Formula	Space group	Case	Functional	Remark	Result	measured
MoTi3C4	I4/mmm	-	GFN1-xTB (tight binding)	-	lowest zone-center optical phonon frequency (negative if imaginary) 198.6 cm-1	-
Al2S2ClBr	Cm	-1.2% biaxial strain in the (010) plane	r2SCAN+D3(BJ)	-	lowest zone-center optical phonon frequency (negative if imaginary) 57.47 cm-1	-
CaMgIn	I4/mmm	-	r2SCAN+SOC	-	formation energy per atom -0.37 eV per atom	-
HgMg4S5	I-4m2	-	PBEsol	-	hole effective mass (harmonic mean over directions) 0.750 m₀; isotropic shear modulus μ (Hill approximation) 17.41 GPa; polycrystalline Young's modulus (Hill) 47.48 GPa; elastic tensor component C11 88.47 GPa; elastic tensor component C12 36.26 GPa	-
SrCaMgP2	Cmc21	-	PBEsol	doubtful	static dielectric constant 16.3	-
Be3Zn2SeTe4	R3m	-2.25% uniaxial deformation along [11-20]	PBEsol	without LO-TO splitting	ω_max(Γ) 524 cm-1	-
CsScS2	P6_3/mmc	-1.5% uniaxial deformation along [1-100]	HSE06	-	avg. transverse strain ε_T 0.348 %	-
Zn5SSe3Te	Imm2	-	AM05	-	electron band mass 0.11 m₀	-
BaSrPH	P6_3mc	-	HSE06	-	calculated band-gap energy 2.51 eV	-
KInH2	Cmcm	-	SG4	doubtful	hole effective mass (harmonic mean over directions) 0.163 m₀	-
PbCd3Te4	Cm	-	r2SCAN	without LO-TO splitting	ω_max(Γ) 154 cm-1	-
chalcopyrite CuGaSe2	-	-	r2SCAN	-	lattice parameter along the a axis 5.608 Å; c lattice constant 11.10 Å; theoretical density 5.542 g/cc; avg. NN distance r_NN 2.414 Å; d_min(Ga–first shell) 2.432 Å; maximum first-shell Ga–neighbour separation r_max 2.432 Å	a = 5.614, c = 11.03 Å (chalcopyrite, 298 K), density 5.57 g/cm³ (chalcopyrite, 298 K)
eta-Hf3N2	R-3m	-	HSE06	-	calculated band-gap energy 0.00 eV	-
Mg2SSe	P-4m2	-	r2SCAN	-	lattice parameter along the a axis 4.100 Å; c lattice constant 5.787 Å; theoretical density 2.725 g/cc; avg. NN distance r_NN 2.488 Å; d_min(S–first shell) 2.467 Å; maximum first-shell S–neighbour separation r_max 2.467 Å	-
GdTaO4	P2/c	+2% biaxial strain in the (001) plane	TASK	-	total magnetic moment per atom 1.17 μB per atom	unstrained GdTaO4 (C2/c): saturation moment per atom 1.147 μB (powder, saturating magnetisation at 2 K and 9 T)
CsNaMoCl6	P312	(0001) biaxial strain, ε = -2.4%	r2SCAN	-	out-of-plane strain ε_⊥ for the (0001) orientation 2.511 %	-
NaBZrO4	I-4	-	HSE06	-	calculated lowest direct bandgap 6.007 eV	-
In5AlP4As2	P3m1	-	v2-sregTM	-	calculated lowest direct bandgap 0.623 eV	-
FeCo2AlC	P4/mmm	(100) biaxial strain, ε = -1%	r2SCAN	-	total magnetic moment per atom 0.78 μB per atom	-
Ga3B2NAs4	R3m	-	HSE06	-	atomic volume 16.6 Å³/atom	-
SnGe5N8	F-43m	+1.6% biaxial strain in the (001) plane	LDA	-	strain-induced change in total energy 5.609 meV/atom; mean in-plane normal stress in the tension-positive convention 5.419 GPa	-
ScRhAu2	P4/mmm	-3% uniaxial deformation along [110]	r2SCAN	-	lattice parameter along the a axis 3.925 Å; c lattice constant 4.261 Å; theoretical density 13.72 g/cc; avg. NN distance r_NN 2.714 Å; d_min(Au–first shell) 2.714 Å; maximum first-shell Au–neighbour separation r_max 2.897 Å	-
Zr3PtPd2Al3	P-62m	-	PBEsol	-	atomic volume 17.4 Å³/atom	-
Hg6S2SeTe3	P3m1	-	PBEsol	-	isotropic shear modulus μ (Hill approximation) 13.61 GPa; polycrystalline Young's modulus (Hill) 37.23 GPa; elastic tensor component C11 69.13 GPa; elastic tensor component C12 36.52 GPa; elastic tensor component C13 33.01 GPa; elastic tensor component C33 78.79 GPa	-